compound, space group, system, theory, remark, result, experimental value
orthorhombic CsPbBr3, -, +0.8% strain applied along the [010] axis, r²SCAN, -, a 9.809 Å; unit-cell parameter b 4.648 Å; c-axis lattice parameter 16.92 Å; crystal density 4.994 g cm⁻³; average distance from each atom to its closest neighbor 3.119 Å; shortest Cs–neighbor distance in the first coordination shell 3.706 Å, "CsPbBr3 (perovskite, Pnma): a = 5.874 Å (on the paper's own axes); unstrained CsPbBr3 (orthorhombic, Pnma): density = 4.87 g/cm³ (300 K)"
Pd2Au2Al, I4/mmm, -, r2SCAN+SOC, -, atomic volume 15.5 Å³ per atom, -
Ca4Cl5F3, Pm, -, WC, doubtful: the cell and its end members may not have kept one structure, ΔE_mix vs. Pnma CaF2 and Pnma CaCl2 48.99 meV atom⁻¹, -
SnPtS3Te, P3m1, -, rVV10, -, atomic volume 23.7 Å³ per atom, -
B1 CaTe, -, under biaxial strain of -1.2% in the (001) plane, GGA-PBEsol, -, atomic volume 30.6 Å³ per atom, unstrained CaTe (Fm-3m): volume = 31.93 Å³/atom (diffraction)
ordered AlAs0.4Sb0.6, I-4m2, -, PBEsol+D3, doubtful: it includes the strain energy of another functional's geometry, formation energy per atom -0.22 eV atom⁻¹, -
Ca2CdSeO6, R3, on the lattice of Ca2CdTeO6, r²SCAN, -, "softest optical mode frequency at q = 0 (negative if unstable) 103.3 cm^-1; orientationally averaged electronic relative permittivity εr,∞ 4.220; mean long-wavelength refractive index 2.054", -
LaYPdZn, F-43m, -, SOGGA, -, atomic volume 22.7 Å³ per atom, -
MgGeP2, P-4m2, -1.5% strain applied along the [100] axis, HSE, -, atomic volume 21.7 Å³ per atom, -
Ti2NbMoN4, P-6m2, -, r2SCAN+SOC, -, mean density of states in a window of roughly ±0.2 eV centred on EF 0.608 states/eV per atom, -
Ta3HfC4, Pmmm, in the Ta3TiC4 lattice, HSE, -, mean density of states in a window of roughly ±0.2 eV centred on EF 0.250 states/eV per atom, -
Re2FeSn3, Cmmm, in the Mn2FeSn3 lattice, r²SCAN, -, total magnetic moment per atom 0.51 Bohr magnetons per atom, -
SrLaAgIn, F-43m, -, GGA-PBEsol, -, bulk modulus B 44 GPa, -
ZnSeO4, I41/a, in the ZnMoO4 lattice, HSE, -, calculated Eg (direct) 3.641 eV, -
Ir4NbV3, I4/mmm, -, r²SCAN, -, formation energy per atom -0.53 eV atom⁻¹, -
NaHClF, Pmn21, -, DD-r2SCANH, -, calculated E_gap 9.03 eV, -